DFT results

Task: estimate the PET-OMat-S (machine-learned potential) result for Co in I4/mmm.
Answer: cell volume per atom 11.0 Å^3/atom
Experiment gives Co (Fm-3m) a volume of 11.17 Å³/atom (diffraction).